Simulation summary

Measurements on AgInO2 (R-3m) find a highest zone-centre phonon of 614 cm⁻¹ (3-layer polytype, powder, Raman). WC predicts that delafossite silver indium oxide (remark: without LO-TO splitting) has a highest phonon wavenumber at q = 0 (without LO–TO splitting) of 598 cm-1.
DFT-PBEsol gives CoNbO₃ (R-3) (remark: without LO-TO splitting) a highest phonon wavenumber at q = 0 (without LO–TO splitting) of 576 cm-1.